lithium palladium oxide (Li₂PdO₃) (C2/m) by HSE06 → calculated energy band gap 3.20 eV [experiment: band gap = 2.29 eV (UV-vis diffuse reflectance)]
Ag7 Cr8 Hf8 Na1 S32 (Fmm2) by HSE06 → calculated energy band gap 1.71 eV
cubic antiperovskite Ca₃AsN by HSE06 → calculated energy band gap 1.50 eV
titanium tantalum nitride (TiTaN₃) (Pnma) by HSE06 → calculated energy band gap 0.54 eV
Cd11Zn4NbTe16 (Fmm2) by HSE06 → calculated energy band gap 0.56 eV
KNbB2O6 (Pmn21) by HSE06+D3 → calculated energy band gap 5.05 eV
InI (Cmcm) by HSE06 → calculated energy band gap 1.62 eV
silver bismuth ruthenium fluoride (Ag₈Bi₇RuF₃₂) (I4/mmm) by r²SCAN0 → calculated energy band gap 4.03 eV
Cl2 Si1 Y2 (R3̄m) by HSE06+D3 → calculated energy band gap 0.27 eV
CoIn8V7O32 (Fmm2) by HSE06 → calculated energy band gap 1.84 eV
strontium gallium oxide (Sr₃Ga₂O₆) (R3̄c) by HSEsol → calculated energy band gap 4.57 eV
mercury zinc cobalt telluride (Hg₈Zn₃CoTe₁₂) (P1) by HSE06 → calculated energy band gap 0.88 eV